Formula & Space group & Theory & Remark & Result & expt. \\
\hline
Ag$_{2}$ZnSiTe$_{3}$S & Cm & HSE06 hybrid DFT & - & theoretical least direct gap 1.07 eV & - \\
AlTa2O6 & Cmmm & HSE06 hybrid DFT & - & theoretical least direct gap 1.17 eV & - \\
Cu$_{2}$SnTeSe$_{2}$ & Imm2 & HSE06 hybrid DFT & - & theoretical least direct gap 0.54 eV; theoretical band gap with spin-orbit coupling 0.45 eV & - \\
SrBi$_{2}$O$_{6}$ & P$\bar{3}$1m & HSE06 hybrid DFT & - & theoretical least direct gap 2.91 eV & - \\
FeSi$_{4}$P$_{4}$ & P1 & HSE06 hybrid DFT & - & theoretical least direct gap 2.10 eV & smallest direct gap = 1.29 eV (powder, diffuse reflectance) \\
BiZn$_{2}$VO$_{6}$ & P$\bar{1}$ & HSE06 hybrid DFT & - & theoretical least direct gap 4.07 eV; theoretical band gap with spin-orbit coupling 3.98 eV & band gap = 2.4 eV (powder, diffuse reflectance) \\
Ag$_{2}$MgSiS$_{4}$ & Pc & HSE06 hybrid DFT & - & theoretical least direct gap 3.25 eV; density 3.75 g/cm³; energy above competing phases -13 meV/atom & - \\
Sc$_{2}$Si$_{2}$O$_{7}$ (scandium disilicate) & P$\bar{1}$ & HSE06 hybrid DFT & - & theoretical least direct gap 6.61 eV & - \\
BaTeS$_{3}$ & Pnma & HSE06 hybrid DFT & - & theoretical least direct gap 2.91 eV; theoretical band gap with spin-orbit coupling 2.64 eV & - \\
KNa2GdBr6 & R3 & HSE06 hybrid DFT & - & theoretical least direct gap 5.57 eV; theoretical band gap with spin-orbit coupling 5.25 eV & - \\
Ga2Al4O8(O2) & Pnnm & HSE06 hybrid DFT & - & theoretical least direct gap 5.72 eV; theoretical band gap with spin-orbit coupling 5.66 eV & - \\
CsNbSBr4 & C2 & HSE06+D3 & - & theoretical least direct gap 2.82 eV; theoretical band gap with spin-orbit coupling 2.64 eV; density 4.37 g/cm³; energy above competing phases 62 meV/atom & - \\
CdAu$_{2}$SnSe$_{3}$S & Cm & HSE06 hybrid DFT & - & theoretical least direct gap 1.09 eV & - \\
Sr3Ga2O6 & R-3 & HSE06 hybrid DFT & - & theoretical least direct gap 4.44 eV; theoretical band gap with spin-orbit coupling 4.42 eV & - \\
Tl$_{2}$Pb$_{2}$Te$_{3}$ & C2/c & HSE06 hybrid DFT & - & theoretical least direct gap 1.18 eV; theoretical band gap with spin-orbit coupling 0.63 eV & - \\
Cs$_{2}$Mn$_{3}$S$_{4}$ & Ibam & HSE06 hybrid DFT & - & theoretical least direct gap 3.55 eV & - \\
chalcopyrite AgAlS2 & I-42d & HSE06 hybrid DFT & - & theoretical least direct gap 3.19 eV & band gap = 3.13 eV (chalcopyrite) \\
Ge2Te2Se & Fdd2 & HSE06 hybrid DFT & - & theoretical least direct gap 2.19 eV & - \\
arsenopyrite-type RuSbTe & - & HSE06 hybrid DFT & - & theoretical least direct gap 1.58 eV; theoretical band gap with spin-orbit coupling 1.44 eV & band gap = 0.5 eV (thermal gap, from data above 500 K, resistivity vs temperature), band gap = 0.5 eV \\
NdAsTe & Pnma & HSE06 hybrid DFT & 4f levels left out & theoretical least direct gap 0.50 eV; theoretical band gap with spin-orbit coupling 0.41 eV & - \\
ordered Mg$_{0.25}$Zn$_{0.75}$Se & I$\bar{4}$2m & r2SCANh & - & theoretical least direct gap 2.78 eV; theoretical band gap with spin-orbit coupling 2.65 eV; density 4.72 g/cm³; energy above competing phases 11 meV/atom & - \\
TmAgTe2 & P-3m1 & HSE06 hybrid DFT & 4f levels left out & theoretical least direct gap 1.89 eV & - \\
Zn2Si2SbAs3 & C2 & r2SCANh & - & theoretical least direct gap 1.49 eV; theoretical band gap with spin-orbit coupling 1.40 eV; density 4.86 g/cm³; energy above competing phases 32 meV/atom & - \\
YTa$_{3}$N$_{6}$ & P2$_{1}$/m & HSE06 hybrid DFT & - & theoretical least direct gap 0.97 eV & - \\
HgCd$_{2}$Se$_{2}$S & Cmc2$_{1}$ & HSE06 hybrid DFT & - & theoretical least direct gap 1.15 eV; density 6.09 g/cm³; energy above competing phases 20 meV/atom & - \\
LaSc3Te6 & P21/m & HSE06 hybrid DFT & - & theoretical least direct gap 0.53 eV; density 5.73 g/cm³; energy above competing phases 34 meV/atom & - \\
Ca$_{2}$Ti$_{2}$O$_{5}$Br$_{2}$ & I4/mmm & HSE06 hybrid DFT & - & theoretical least direct gap 3.75 eV; theoretical band gap with spin-orbit coupling 3.58 eV & - \\
In$_{2}$Te$_{2}$Se & Cc & HSE06 hybrid DFT & - & theoretical least direct gap 1.69 eV; theoretical band gap with spin-orbit coupling 1.49 eV & - \\
wurtzite lithium bromide & P6$_{3}$mc & HSE06 hybrid DFT & - & theoretical least direct gap 6.15 eV & LiBr (NaCl structure, Fm-3m): band gap = 7.6 eV \\
ordered ZnTe$_{0.25}$Se$_{0.5}$S$_{0.25}$ & I$\bar{4}$2m & HSE06 hybrid DFT & - & theoretical least direct gap 2.41 eV; theoretical band gap with spin-orbit coupling 2.27 eV & - \\
Sc$_{3}$BO$_{6}$ & Pnma & r2SCAN meta-GGA & - & theoretical least direct gap 5.00 eV & - \\
ThRu$_{2}$P$_{2}$ & Pnma & HSE06 hybrid DFT & - & theoretical least direct gap 0.67 eV; theoretical band gap with spin-orbit coupling 0.55 eV & - \\